How well do first-principles methods describe YCo9Si4 (I4/mcm)?

### Lattice constant c
| source | value | notes |
|---|---|---|
| DFT (PBE) | 11.43 Å | calculated |
| lab | 11.487 Å | single crystal, 295 K, single-crystal X-ray diffraction |

### Net moment
| source | value | notes |
|---|---|---|
| DFT (PBE) | 0.355 μB/atom | calculated |
| r2SCAN meta-GGA | 0.718 μB/atom | calculated |
| lab | 0.114 μB/atom | roughly, at 2 K, from an Arrott plot of magnetisation, on a polycrystal |
| lab | 0.1143 μB | saturation moment per atom, polycrystal, 2 K, magnetisation |

### Band gap
| source | value | notes |
|---|---|---|
| r2SCAN meta-GGA | 0.00 eV | calculated |
| lab | 0 eV | a metal, no gap |